First-principles data

With PBEsol, harmonic, on the crystal relaxed again in that, we obtain for cubic perovskite CoKF₃ a NAC-corrected ω_max at Γ of 495 cm⁻¹.
Calculations on Cs (space group Im3̄m, #229) with PBE yield an atomic volume of 116.7 A^3/atom. Measurements on it find a volume of 110.45 Å³/atom (5 K, diffraction).
With RPBE, we obtain for apatite Ca₅P₃O₁₂F an isotropic shear modulus of 35.3 GPa, an orientation-averaged Young's modulus of 90.2 GPa, a polycrystalline Poisson's ratio ν of 0.278, an elastic tensor component C11 of 107 GPa, an elastic tensor component C12 of 26.6 GPa and an elastic tensor component C13 of 55.9 GPa. In experiments on it, the shear modulus is 46.4 GPa (apatite, powder, natural mineral, isotropic compact, extrapolated from high pressure to full density, ultrasonic wave propagation), the Young's modulus is 120 GPa (fluorapatite, mineral, ultrasonic), the Poisson's ratio is 0.27 (fluorapatite, isotropic polycrystalline average), the C11 is 141 GPa (fluorapatite, 298 K), the C12 is 49.99 GPa (ultrasonic) and the C13 is 57.5 GPa (fluorapatite, single crystal, 298 K).
Calculations on B2 AuY (space group Pm3̄m, #221) with LAK yield an E_form of -0.82 eV/atom.
Calculations on NbN (space group Fm3̄m, #225) with MS2 yield an elastic tensor component C33 of 730 GPa, an elastic tensor component C44 of 76.1 GPa and an elastic tensor component C66 of 76.1 GPa. Experiment gives NbN (Fm-3m) a C44 of 117 GPa (295 K, neutron scattering).
Calculations on C15 Mo₂Zr (space group Fd3̄m, #227) with revPBE yield an isotropic shear modulus of 57.4 GPa, an orientation-averaged Young's modulus of 156 GPa, a polycrystalline Poisson's ratio ν of 0.358, an elastic tensor component C11 of 249 GPa, an elastic tensor component C12 of 150 GPa and an elastic tensor component C13 of 150 GPa. When it is measured, the shear modulus is 66.1 GPa (longitudinal and transverse sound velocities).
Calculations on MgSrF₄ (space group P2₁, #4) with r2SCAN yield a cohesive energy of 5.18 eV/atom.
Calculations on marcasite FeTe₂ with r2SCAN-L yield a theoretical minimum direct energy gap of 0.83 eV.
Calculations on olivine ZnTm₂S₄ with HSE06+D3 yield an atomic volume of 22.3 A^3/atom. Measurements on ZnTm2S4 (Pnma) find a volume of 23.21 Å³/atom (diffraction).
With B3LYP, we obtain for SbF₃ (space group Ama2, #40) an a-axis lattice constant of 7.205 Å, a unit-cell edge length b of 7.830 Å and a lattice parameter c of 5.244 Å. When SbF3 (Ama2) is measured, a = 7.26, b = 7.46, c = 4.95 Å (single crystal, single-crystal diffraction, on the paper's own axes).
With r2SCAN-L, we obtain for KI (space group Fm3̄m, #225) an E_form of -1.64 eV/atom. As measured, it has a formation enthalpy of -327.9 kJ/mol (298 K).
Calculations on tetragonal Mn₂B (space group I4/mcm, #140) with PBEsol yield a spin contribution to the Mn magnetic moment of 0.56 μB.
Calculations on Hf₃Si₂ (space group P4/mbm, #127) with HSE06 yield an a-axis lattice constant of 6.981 Å and a lattice parameter c of 3.666 Å. Experiment gives it a = 7, c = 3.671 Å (U3Si2 type).
With r2SCAN, we obtain for Tl2TeI6 (space group P21/c) an atomic volume of 42.4 A^3/atom. As measured, it has a volume of 40.12 Å³/atom (diffraction).
With r2SCAN+D4, we obtain for Mn₂BiO₅ (space group Pbam, #55) a compression modulus of 154 GPa. Experimentally, it has a bulk modulus of 138 GPa (synchrotron powder XRD in diamond anvil cell).
Calculations on rhombohedral Sm with r2SCAN+D3 (remark: in its own antiferromagnetic order; 4f moments left out) yield a magnetic moment of 0.00 μB/atom.
With r2SCAN+rVV10, we obtain for scheelite-type WPbO₄ (space group I4₁/a, #88) an a-axis lattice constant of 5.454 Å and a lattice parameter c of 11.924 Å. When it is measured, a = 5.451, c = 12.034 Å (scheelite type).
With optB88-vdW, we obtain for BiBa₆B₃S₁₂ (space group P2₁/c, #14) an a-axis lattice constant of 12.934 Å, a unit-cell edge length b of 21.164 Å, a lattice parameter c of 8.392 Å and a β of 101.59 degrees.
Calculations on rock-salt KBr (structure from r2SCAN with the rVV10 vdW correction) with G0W0@HSE06 yield a theoretical Eg of 7.71 eV. As measured, KBr (Fm-3m) has a band gap of 7.6 eV.
Calculations on NbSmO₄ (space group C2/c, #15) with HSE06+D3 yield an electronic contribution to the dielectric constant of 4.26.
Calculations on Hf2Au (space group I4/mmm) with revTPSS yield an a-axis lattice constant of 3.210 Å and a lattice parameter c of 11.560 Å. As measured, Hf2Au (I4/mmm) has a = 3.231, c = 11.606 Å (C11b).
With LDA, we obtain for In₃Gd (space group Pm3̄m, #221) an a-axis lattice constant of 4.522 Å. As measured, it has a = 4.61 Å (AuCu3 type, X-ray diffraction).
Calculations on cubic vacancy-ordered double perovskite Rb₂TeI₆ with B3LYP yield an atomic volume of 50.3 A^3/atom.
With r2SCAN0, we obtain for chalcopyrite GaAgSe₂ (space group I4̄2d, #122) a theoretical minimum direct energy gap of 2.41 eV. In experiments on it, the band gap is 1.82 eV (chalcopyrite).
With PBEsol, we obtain for spinel CdYb₂S₄ an a-axis lattice constant of 11.015 Å. Experiment gives CdYb2S4 (Fd-3m) a = 11.04 Å (spinel).
With PBE+U, we obtain for zircon-type VLuO₄ (space group I4₁/amd, #141) an atomic volume of 13.1 A^3/atom. Experiment gives it a volume of 12.80 Å³/atom (298 K, diffraction).
Calculations on Mn15Si26 (space group I-42d) with vdW-DF3-opt2 yield an atomic volume of 11.8 A^3/atom. Measurements on it find a volume of 12.18 Å³/atom (diffraction).
Calculations on VAlTe₂O₈ (space group P2₁/c, #14) with PBE+D3 yield an E_form of -1.84 eV/atom.
With r2SCAN+D4, we obtain for RbBiGeS4 (space group P21/c) an E_form of -0.76 eV/atom.
With r2SCAN0, we obtain for MgO (space group Fm3̄m, #225) (remark: without LO-TO splitting) an ω_max(Γ) of 414 cm⁻¹. Experimentally, it has a highest zone-centre phonon of 396 cm⁻¹ (rocksalt, single crystal, 300 K, infrared spectroscopic ellipsometry).
With RPBE, we obtain for half-Heusler NiMnSb a spin contribution to the Mn magnetic moment of 3.70 μB and a spin contribution to the Ni magnetic moment of 0.23 μB. Experimentally, it has an ordered moment of 3.85 μB (half-Heusler, for Mn, spin moment only, XMCD sum rules) and an ordered moment of 0.19 μB (for Ni, at 15 K, by polarised neutron scattering).
Calculations on CuLaOSe (space group P4/nmm, #129) with vdW-DF3-opt2 yield an atomic volume of 17.8 A^3/atom. In the lab, it shows a volume of 18.19 Å³/atom (diffraction).